First-principles data

crystal, space group, case, functional, remark, result, observed
LiLuS2, "R-3m, no. 166", -, DFT-PBE, -, shear modulus 31.5 GPa; Young's modulus of elasticity 78 GPa, -
Y2ZnThO6, "Cmc2_1, no. 36", -, "the learned potential PET-MAD, at its own relaxed structure and not DFT's", -, volume V from ML-potential-only geometry optimization 13.81 Å3/atom; formation energy from geometry optimization with a machine learning interatomic potential alone -3.479 eV per atom; ML-potential energy above competing phases at the potential's own optimised structure 49 meV/atom, -
CsCaBi, "Pnma, no. 62", -, DFT-r2SCAN, -, density 5.04 g/cm^3; energy above the convex hull of competing phases 67 meV/atom; atomization energy per atom 2.54 eV per atom, -
Na2SnSe2, P-3m1, -, r²SCAN+rVV10, -, magnetic moment per atom 0.00 μB per atom, -
CoTiO2(OH)3, "P1, no. 1", compare: mixture, LDA against the same mixture, -, LDA energy relative to the mixture of competing phases 63 meV/atom, -
Cr2CCl2, "P-3m1, no. 164", -, r²SCAN+rVV10, -, enthalpy of formation -0.88 eV per atom, -
MnFeAs2, C2/m, -, DFT-r2SCAN, -, site magnetic moment (max.) 3.63 Bohr magnetons; volume magnetization μ0M 1.04 T; modulus of the electron spin polarization P(EF) 22 %; energy change from FM to the most stable non-FM ordering 9 meV per magnetic atom, -
Hg2CdSe3, Imm2, -, r²SCAN+rVV10, -, V/N 28.8 Å3/atom, -
Sc2FeIr4SiB2, "P4/mbm, no. 127", -, DFT-r2SCAN, -, magnetic moment per atom 0.00 μB per atom, -
Ni(CN)Cl, "Cmce, no. 64", -, DFT-r2SCAN, -, density 3.17 g/cm^3; energy above the convex hull of competing phases 281 meV/atom; atomization energy per atom 4.71 eV per atom, -
Li3CrF6, "R3, no. 146", -, r²SCAN+U, -, V/N 9.7 Å3/atom, -
Be8AlC4N, "R3m, no. 160", -, "a learned potential, on a structure that the potential relaxed and DFT didn't", -, "V_MLIP (MLIP-relaxed geometry, not DFT-relaxed) 7.24 Å3/atom; MLIP formation energy (MLIP-relaxed structure, no DFT relaxation) -0.484 eV per atom; MLP-predicted formation energy with respect to competing phases for a structure relaxed by the MLP only, without DFT 48 meV/atom", -
Sr2(HSO4)2(SO4), "C2/c, no. 15", -, the Bethe-Salpeter equation (on r²SCAN's bands), -, BSE-calculated electron–hole binding energy of the lowest-lying spin-singlet exciton 1.250 eV; E(first bright exciton) − E(S1) 605 meV; offset above S1 of the lowest singlet exciton that is not optically dark 227 meV; total oscillator strength of the lowest bright exciton 0.34 per nm³; first bright exciton's oscillator strength in its most strongly absorbed polarisation 1.0 per nm³; singlet–triplet energy gap ΔEST 299.8 meV, -
Li3MnN2, "Ibam, no. 72", -, DFT-r2SCAN, -, density 3.19 g/cm^3; atomization energy per atom 3.52 eV per atom, "Li3MnN2 (cubic, CaF2-type superstructure): density = 3.07 g/cm³ (X-ray diffraction)"
Ba2AuO2Cl, "R-3m, no. 166", -, DD-r²SCANH with spin-orbit coupling, -, Eg^dir − Eg (DD-r2SCANH) 0.00 eV, -
LiYW2O8, "C2/c, no. 15", -, DFT-HSE06, -, theoretical minimum direct band gap 6.12 eV; density 5.15 g/cm^3, "LiYW2O8 (wolframite type, P2/c): density = 6.73 g/cm³ (single crystal)"
RbFeSBr2, Cmcm, -, r²SCAN+rVV10, -, density 3.66 g/cm^3; energy above the convex hull of competing phases 44 meV/atom; atomization energy per atom 3.51 eV per atom, -
HfMnH3, Cmcm, -, DFT-r2SCAN, -, V/N 7.9 Å3/atom, -
Rb2Cu3ScF12, P1, -, DFT-r2SCAN, -, density 4.02 g/cm^3; energy above the convex hull of competing phases 16 meV/atom; atomization energy per atom 4.20 eV per atom; Fermi-level density of states 0.14 per eV per atom, -
Cd2Ni3F15, "P1, no. 1", -, r²SCAN+U, the magnetic order is undecided, site magnetic moment (max.) 0.91 Bohr magnetons; volume magnetization μ0M 0.05 T; energy change from FM to the most stable non-FM ordering 0.0 meV per magnetic atom, -
BaGa2Te4, Cccm, -, DFT-r2SCAN, -, density 5.18 g/cm^3; energy above the convex hull of competing phases -50 meV/atom; atomization energy per atom 3.35 eV per atom, -
KLi2NbO4, "Ama2, no. 40", -, DFT-r2SCAN, -, density 3.10 g/cm^3; energy above the convex hull of competing phases 8 meV/atom; atomization energy per atom 5.26 eV per atom, -
EuPb2P2, "P6_3/mmc, no. 194", -, r²SCAN+rVV10, -, site magnetic moment (max.) 6.76 Bohr magnetons; volume magnetization μ0M 0.00 T; modulus of the electron spin polarization P(EF) 0.0 %; energy change from FM to the most stable non-FM ordering 0.0 meV per magnetic atom, -
BaSeS, "Cc, no. 9", start: r²SCAN, G0W0@r²SCAN, -, minimum direct gap from r²SCAN-based G₀W₀ 2.89 eV; direct QP gap minus fundamental QP gap (G_0W_0 from r2SCAN) 0.05 eV, -
Pt2ZrAl, "Fm-3m, no. 225", -, DFT-r2SCAN, -, magnetic moment per atom 0.00 μB per atom, -
SrLaNi4Pt6, "P6/mmm, no. 191", -, DFT-r2SCAN, -, density 13.39 g/cm^3; energy above the convex hull of competing phases 14 meV/atom; atomization energy per atom 5.48 eV per atom; Fermi-level density of states 0.67 per eV per atom, -
Na2AgSb, "P6_3/mmc, no. 194", -, r²SCAN+rVV10, -, magnetic moment per atom 0.00 μB per atom, -
EuNi2As2, "P4/nmm, no. 129", -, DFT-PBE, -, magnetic moment per atom 0.00 μB per atom, -
Mg2NbN3, "Cmc2_1, no. 36", -, DFT-HSE06, -, theoretical minimum direct band gap 3.96 eV, -
chalcopyrite AgAlS2, I-42d, -, DFT-r2SCAN, -, theoretical E_gap 2.51 eV, "band gap = 3.13 eV (single crystal, room-temperature gap)"
NaNiV2O6, "Immm, no. 71", -, DFT-r2SCAN, the magnetic order is undecided, site magnetic moment (max.) 1.54 Bohr magnetons; volume magnetization μ0M 0.12 T; modulus of the electron spin polarization P(EF) 94 %; energy change from FM to the most stable non-FM ordering -2.4 meV per magnetic atom, -
LiCo2BO4, "I-42m, no. 121", -, DFT-HSE06, -, theoretical E_gap 4.13 eV, -